K3TeF (Pm-3m) by WC => electron effective mass 0.27 m_e
Pt4Co4Al (I4/mmm) by DFT-PBEsol => volume 12.9 Å³/atom
μ-Fe7Mo6 by HSE12 => theoretical band gap 0.00 eV
AmOBr, sheet by LDA+U+SOC => electron affinity 4.33 eV
10H-ZnS, shear strain of +0.75% between the [11-20] and [1-100] directions by DFT-PBEsol => theoretical band gap 2.08 eV [measured: unstrained ZnS (β, zincblende, F-43m): band gap 3.84 eV]
SrPdO3 (P63/mmc) by optB86b-vdW (remark: doubtful: it includes the strain energy of another functional's geometry) => formation energy -1.62 eV/atom
Ba3Zn4Ge2 (C2/m) by DFT (LDA) (remark: doubtful: it includes the strain energy of another functional's geometry) => formation energy -0.32 eV/atom
Ag3NbO4 (I-42m) by r²SCAN+rVV10 => volume 16.0 Å³/atom
gamma-CuTi-type TiAg, under uniaxial strain of -1.6% in the [110] direction by DFT (LDA) (remark: doubtful) => density of states within about 0.2 eV of the Fermi level 0.544 states/eV per atom, mean Fermi velocity 3.180 10⁵ m/s
BiTlF6 (R-3) by AM05 => volume 18.3 Å³/atom
SrCdH4F8 (F222) by DD-PBE0 => theoretical band gap 11.30 eV
KBiZr2O6 (R3) by hybrid DFT (HSE06) => volume 14.4 Å³/atom
PdPt2Si4 (R-3m), (0001) biaxial strain, ε = -1.6% by DFT-PBEsol => volume 15.4 Å³/atom
CTe2 (Pbcn), pressure: 0.5 GPa by rVV10 => theoretical smallest direct gap 0.570 eV
GaB5P6 (P3m1), (10-10) biaxial strain, ε = +1.5% by hybrid DFT (HSE06) => theoretical band gap 0.00 eV
Fe3Au5 (P2/m), in the Fe3Ir5 lattice by DFT (r2SCAN) (remark: doubtful: the cell isn't fully relaxed) => density of states within about 0.4 eV of the Fermi level 0.714 states/eV per atom, largest spin moment on one atom 3.019 μB
NaLiZnTe2 (I-4m2) by DFT (LDA) => theoretical band gap 1.23 eV
CoNiRu6 (Cmmm) by DFT-PBEsol => magnetic moment 0.63 μB/atom
TiNi2Si6 (P-3m1) by DFT (LDA) => density of states within about 0.2 eV of the Fermi level 0.408 states/eV per atom
C5H5NO (P41212), pressure: 6 GPa by HSE06+D3 => volume 7.4 Å³/atom [measured: C5H5NO (P41212) at ambient pressure: volume 9.12 Å³/atom (295 K, diffraction)]
WFeB2 (Pnma) by AM05 => density of states within about 0.4 eV of the Fermi level 0.477 states/eV per atom
Al2W5 (R-3m) by DFT-PBEsol => bulk modulus 226 GPa
KBaTa2O6 (Fm-3m) by vdW-DF3-opt1 => density of states within about 0.2 eV of the Fermi level 0.165 states/eV per atom
CoAg2CuIn2 (P3m1) by DFT (r2SCAN) => lattice constant a 4.558 Å, lattice constant c 5.626 Å, density 9.316 g/cm³, mean distance to the nearest neighbour 2.752 Å
Cd8SeTe7 (Pmm2) by DFT (r2SCAN) => transverse speed of sound in a polycrystal 1.586 km/s, elastic Debye temperature 163.1 K
Ga6NP5 (P3m1), +1% biaxial strain in the (0001) plane by PET-OMat-S (machine-learned potential) => volume 19.6 Å³/atom
Zr2WC2 (P4/mbm) by PET-MAD-S 1.6 (machine-learned potential) => volume 13.1 Å³/atom
ZrTaSnS6 (Cm) by optB88-vdW => volume 22.4 Å³/atom
RuSi2 (P4/mmm) by WC => formation energy -0.44 eV/atom [measured: RuSi2 (phase not stated): formation enthalpy -16 kcal/mol (298 K)]
Ga5Al3Bi8 (R3m) by PBEsol+D3 => theoretical band gap 0.00 eV
Ga4TeS3 (Pm), shear strain of +2.25% between the [100] and [010] directions by DFT (LDA) => theoretical smallest direct gap 0.948 eV
Sn2PbSi5 (Cmm2) by LAK => density of states within about 0.2 eV of the Fermi level 0.024 states/eV per atom